Computed values

formula, space group, system, functional, remark, result, observed
Cu2NiSnSe4, I-4, -, PBEsol, -, density of electronic states g(E) within roughly 0.2 eV on either side of the Fermi level 0.714 states/eV per atom, -
ZrTi2N3, P-3m1, +3% biaxial strain in the (10-10) plane, PBEsol, -, atomic volume 11 Å3/atom, -
lead tin oxide (Pb₃SnO₄), "P4mm, no. 99", -, rev-vdW-DF2, -, atomic volume 20 Å3/atom, -
AgCu₃Ni₂Sn₂ intermetallic, "Amm2, no. 38", -1.5% isotropic strain within the (010) plane, PBE, -, length of lattice vector a 4.325 Å; unit cell dimension b 5.816 Å; cell length c 9.324 Å; D_calc 9.252 g/cm^3; average nearest-neighbor distance 2.626 Å; shortest Sn–neighbor distance in the first coordination shell 2.651 Å, -
NbWGeSi₃, "Amm2, no. 38", +1.2% isotropic strain within the (100) plane, PBEsol, -, length of lattice vector a 4.593 Å; unit cell dimension b 4.659 Å; cell length c 8.171 Å; D_calc 8.236 g/cm^3; average nearest-neighbor distance 2.659 Å; shortest Nb–neighbor distance in the first coordination shell 2.654 Å, -
Ga2AlN3, P3m1, at 12 GPa, PBEsol, -, atomic volume 10 Å3/atom, -
HfNbVTiO8, Pmmm, -, PBEsol, -, length of lattice vector a 3.037 Å; unit cell dimension b 6.606 Å; cell length c 6.634 Å; D_calc 6.215 g/cm^3; average nearest-neighbor distance 1.974 Å, -
ordered ZrTa₀.₅Nb₀.₅N₂, "Pmm2, no. 25", +1% isotropic strain within the (001) plane, LDA (VWN), -, density of electronic states g(E) within roughly 0.2 eV on either side of the Fermi level 0.331 states/eV per atom, -
chromium titanium nitride (CrTiN₂), "P4/mmm, no. 123", -, PBEsol, -, D_calc 5.944 g/cm^3; average nearest-neighbor distance 2.066 Å; length of lattice vector a 2.940 Å; cell length c 4.132 Å; mean Ti-site bond distance (CN = 6) 2.075 Å, -
Mg₅ZnSSe₅, "Pm, no. 6", -, PET-OMat-S (machine-learned potential), -, heat of formation -1.2 eV per atom, -
tantalum niobium vanadium nitride (Ta₃Nb₂VN₆), "Pm, no. 6", -1% isotropic strain within the (100) plane, PBE, -, length of lattice vector a 5.846 Å; unit cell dimension b 2.903 Å; cell length c 7.558 Å; D_calc 11.43 g/cm^3; average nearest-neighbor distance 2.172 Å; shortest Nb–neighbor distance in the first coordination shell 2.177 Å, -
CaHfCu₁₀ intermetallic, "P6/mmm, no. 191", -, PET-OMat-S (machine-learned potential), -, stiffness matrix element C44 41.07 GPa, -
ordered Mg₀.₅Cd₀.₅Ga₂O₄, "F4̄3m, no. 216", +2% isotropic strain within the (001) plane, PBE, -, frequency of the lowest Γ-point optical mode (negative values denote imaginary frequencies) 113.8 cm-1; average ε_∞ 4.183; zero-frequency electronic refractive index (directional average) 2.045, -
CaPdOS, Pmmm, -, MACE-MPA-0 (machine-learned potential), without LO-TO splitting, highest-frequency Γ mode without LO–TO splitting 427 cm-1, -
MnIrB₂P₂, "P1, no. 1", -, PET-OMat-S (machine-learned potential), doubtful: this method may have relaxed the cell to another structure than the given one, heat of formation -0.1 eV per atom, -
indium chromium bromide (InCrBr₃), "P2₁/c, no. 14", -1% isotropic strain within the (001) plane, rev-vdW-DF2, -, maximum spin magnetic moment on a single atom 3.641 μ_B; total energy per atom referenced to zero strain 0.499 meV per atom; ⟨σ_∥⟩ (tension positive) -0.250 GPa, -
ruthenium antimonide (Ru₃Sb), "Pm3̄m, no. 221", -, PBE, -, bulk modulus B_0 225 GPa, -
In₄Al₂P₃Sb₃, "Cm, no. 8", -, PBE, -, heat of formation -0.2 eV per atom, -
Na, P63/mmc, -, PBEsol, -, atomic volume 36 Å3/atom, "volume = 37.81 Å³/atom (5 K, diffraction)"
Ag5CuSn2, Pmm2, -1% biaxial strain in the (100) plane, PBE, -, density of electronic states g(E) within roughly 0.2 eV on either side of the Fermi level 0.252 states/eV per atom; total energy per atom referenced to zero strain 1.060 meV per atom; ⟨σ_∥⟩ (tension positive) -1.025 GPa, -
LiPdAl₂ intermetallic, "Fm3̄m, no. 225", external pressure of 5 GPa, r2SCAN, -, density of electronic states g(E) within roughly 0.2 eV on either side of the Fermi level 0.209 states/eV per atom; average Fermi velocity 11.27 10⁵ m/s; polycrystalline shear modulus in the Voigt-Reuss-Hill approximation 70.69 GPa; Hill-averaged Young's modulus 180.8 GPa; stiffness matrix element C11 180.1 GPa; stiffness matrix element C12 114.6 GPa, -
platinum nickel germanide (PtNi₃Ge₄), "Pm, no. 6", -, PBE, -, bulk modulus B_0 135 GPa, -
platinum zinc cobalt oxide (Pt₂ZnCoO₄), "P2/m, no. 10", -, PBEsol, -, shortest Co–neighbor distance in the first coordination shell 1.864 Å; maximum first-shell bond length around cobalt 1.897 Å, -
ordered Si₀.₅Ge₀.₅, "Cm, no. 8", under uniaxial strain of +0.8% in the [010] direction, PBE, -, maximum first-shell bond length around germanium 2.489 Å; average strain perpendicular to the loading direction -0.142 %, -
Cd₆S₂SeTe₃, "Cm, no. 8", +1% isotropic strain within the (001) plane, Stillinger-Weber (force field), -, atomic volume 30 Å3/atom, -
Ag₂BiPO₆, "R3, no. 146", -, LDA, doubtful, density of electronic states g(E) within roughly 0.2 eV on either side of the Fermi level 0.202 states/eV per atom, -
Ni₂CuSn intermetallic, "R3m, no. 160", -, SevenNet-0 (machine-learned potential), without LO-TO splitting, highest-frequency Γ mode without LO–TO splitting 192 cm-1, -
zirconium aluminum boride (ZrAlB₄), "Pmmm, no. 47", +2% isotropic strain within the (001) plane, PBE, -, atomic volume 10 Å3/atom, -
MnFeCo₂Ni₄ intermetallic, "Pmm2, no. 25", under uniaxial strain of +1% in the [001] direction, PBEsol, -, length of lattice vector a 3.464 Å; unit cell dimension b 3.480 Å; cell length c 7.061 Å; D_calc 9.041 g/cm^3; average nearest-neighbor distance 2.451 Å; shortest Co–neighbor distance in the first coordination shell 2.450 Å, -
ordered Ga₀.₇₅Al₀.₂₅P₀.₈₇₅As₀.₁₂₅, "P3m1, no. 156", +2.25% isotropic strain within the (0001) plane, WC, -, hole effective mass (harmonic mean over directions) 0.296 m_0, -
ordered Mg₀.₁₂₅Zn₀.₈₇₅O, "Amm2, no. 38", -, AM05, -, hole effective mass (harmonic mean over directions) 0.543 m_0, -
strontium magnesium nitride (SrMg₂N₂), "P3̄m1, no. 164", -1.2% isotropic strain within the (0001) plane, PBE, -, atomic volume 14 Å3/atom, -